Computed values

Task: estimate the GGA-PBEsol result for cubic perovskite potassium germanium iodide.
Answer: frequency of the lowest Γ-point optical mode (negative values denote imaginary frequencies) -82.57 cm^-1

Task: estimate the r²SCAN+D3(BJ) result for BaNaAgSnSe<sub>4</sub> (#5) (1 GPa).
Answer: static dielectric constant ε<sub>0</sub> 12

Task: estimate the MEAM (force field) result for Fe<sub>4</sub>CoNi (#38).
Answer: frequency of the lowest Γ-point optical mode (negative values denote imaginary frequencies) 67.16 cm^-1

Task: estimate the r²SCAN result for Ca<sub>3</sub>AsI<sub>3</sub> perovskite.
Answer: elastic stiffness c44 15.86 GPa, ν<sub>H</sub> 0.234, longitudinal acoustic velocity (polycrystalline average) 3.941 km/s, S-wave velocity of the polycrystalline material 2.323 km/s and Θ<sub>D</sub> (elastic) 235.2 K

Q: What does GGA-PBEsol give for YScN<sub>2</sub> (#156)?
A: The volume per atom is 13 Å^3/atom.

Q: What does r²SCAN+D3(BJ) give for HfNbSe<sub>4</sub> (#10) (4 GPa)?
A: The longest Se–X distance (X = first-shell neighbor) is 2.625 Å and the volumetric strain is -7.949 %.

Task: estimate the PBEsol+U result for MnGeO<sub>4</sub> (#65) (+2% biaxial strain in (001), no Poisson relaxation).
Answer: maximum local spin moment 2.966 Bohr magnetons

Task: estimate the HSE03 result for In<sub>2</sub>O<sub>3</sub> (indium(III) oxide) (#167) (with the lattice vectors of Ti<sub>2</sub>O<sub>3</sub>).
Answer: theoretical lowest direct bandgap 4.035 eV
In experiments on unstrained In2O3 (cubic, Ia-3), the band gap is 2.8 eV.

Q: What does LDA+SOC give for Pt<sub>2</sub>Si (diplatinum silicide) (#139) (+2.4% (110) biaxial strain)?
A: The theoretical energy band gap is 0.0 eV.

Task: estimate the DFT-LDA result for ordered Zn<sub>0.8</sub>Hg<sub>0.2</sub>Te (#44).
Answer: formation energy -0.4 eV per atom

Task: estimate the GGA-PBEsol result for Ta2CrV2N5 (P3m1) (-0.5% uniaxial strain along [0001]).
Answer: mean ε<sub>trans</sub> 0.092 %

Task: estimate the GFN1-xTB (tight binding) result for Ge2Si (I-4m2) (+2% biaxial strain in the (001) plane) (remark: without LO-TO splitting).
Answer: highest-frequency Γ mode without LO–TO splitting 312 cm^-1

Q: What does PET-OMat-S (machine-learned potential) give for L12 PtNi3 (Pm-3m) (at 6 GPa)?
A: The frequency of the lowest Γ-point optical mode (negative values denote imaginary frequencies) is 159.1 cm^-1.

Q: What does PET-OMAD-S (machine-learned potential) give for Sc6InB2Sb (P4/mmm)?
A: The elastic stiffness c44 is 57.92 GPa.

Q: What does SevenNet-0+D3(BJ) (machine-learned potential) give for Mg<sub>2</sub>SiO<sub>4</sub> (magnesium orthosilicate) (#164)?
A: The formation energy is -2.9 eV per atom.
Measurements on Mg2SiO4 (forsterite, Pnma) find a formation enthalpy of -2178 kJ/mol (298 K).

Task: estimate the r²SCAN result for Zn2SeTe (R-3m).
Answer: volume per atom 21 Å^3/atom

Task: estimate the HSE06@PBE result for Tl<sub>2</sub>In<sub>2</sub>IClBr<sub>2</sub> (#99) (uniaxial [110] strain of -3.6%).
Answer: theoretical energy band gap 1.9 eV

Task: estimate the GGA-PBE result for Sn4GeSTe4 (R3m) (remark: doubtful: the gap is so narrow that the bands may be inverted).
Answer: harmonic mean of the directional hole effective masses 0.295 m0

Task: estimate the DFT-LDA result for Sc<sub>2</sub>InAlN<sub>4</sub> (#10) (uniaxial [001] strain of +2.25%).
Answer: effective mass of electrons 0.51 m0

Task: estimate the HSE06@PBE result for Cd<sub>2</sub>HgTe<sub>3</sub> (#119) (-1.6% (001) biaxial strain) (remark: doubtful: the k-mesh, or the interpolation on it, may be too coarse).
Answer: theoretical energy band gap 0.9 eV

Task: estimate the GGA-PBEsol result for Ni<sub>6</sub>AuCu<sub>2</sub>Sn<sub>3</sub> (#71).
Answer: DOS near E<sub>F</sub> (about ±0.4 eV) 0.541 states/eV per atom

Task: estimate the r²SCAN result for ThB<sub>6</sub> (thorium hexaboride) (#221) (+1.6% (001) biaxial strain).
Answer: DOS near E<sub>F</sub> (about ±0.2 eV) 0.224 states/eV per atom, E<sub>strain</sub> 8.590 meV/atom and average in-plane stress (σ<sub>xx</sub> + σ<sub>yy</sub>)/2 (tensile > 0) 8.370 GPa

Q: What does rev-vdW-DF2 give for AlBNAs (#187) (with the lattice vectors of AlBNP) (remark: doubtful: the gap is so narrow that the bands may be crossed or inverted)?
A: The theoretical energy band gap is 0.1 eV.

Task: estimate the DFT-LDA result for HfZrCN (#6).
Answer: theoretical energy band gap 0.0 eV

Task: estimate the GGA-PBEsol result for AgCuSc<sub>2</sub>S<sub>4</sub> (#82).
Answer: bulk modulus 72 GPa

Task: estimate the RPBE result for NaLiSb<sub>2</sub>F<sub>12</sub> (#166) (+1.6% (10-10) biaxial strain).
Answer: theoretical energy band gap 4.0 eV

Q: What does GGA-PBE give for wurtzite aluminum antimonide (#186)?
A: The volume per atom is 30 Å^3/atom.
In experiments on AlSb (F-43m), the volume is 28.86 Å³/atom (diffraction).

Task: estimate the GGA-PBEsol result for MnCoPt<sub>6</sub> (#123).
Answer: formation energy -0.2 eV per atom

Q: What does GGA-PBEsol give for PbRu<sub>2</sub>SnO<sub>6</sub> (#123) (8 GPa) (remark: doubtful: the k-mesh, or the interpolation on it, may be too coarse)?
A: The DOS near E<sub>F</sub> (about ±0.2 eV) is 0.911 states/eV per atom.

Task: estimate the GGA-PBEsol result for MgZnW<sub>2</sub>O<sub>8</sub> (#3) (+2% (001) biaxial strain).
Answer: theoretical energy band gap 2.9 eV

Q: What does SevenNet-0 (machine-learned potential) give for PbSi<sub>4</sub>Ge<sub>5</sub> (#119)?
A: The frequency of the lowest Γ-point optical mode (negative values denote imaginary frequencies) is 27.10 cm^-1.

Task: estimate the DFT-LDA result for 3R-MoSSe (R3m) (remark: doubtful: it includes the strain energy of another functional's geometry).
Answer: formation energy -0.9 eV per atom